DFT results

platinum nickel boride PtNi₇B₄ (Cmm2, orthorhombic); r2SCAN meta-GGA; volume per atom 9.0 Å³ per atom
TiO (P-62m); DFT-LDA; volume per atom 9.9 Å³ per atom; vs experiment: TiO (Fm-3m): volume = 9.89 Å³/atom (diffraction)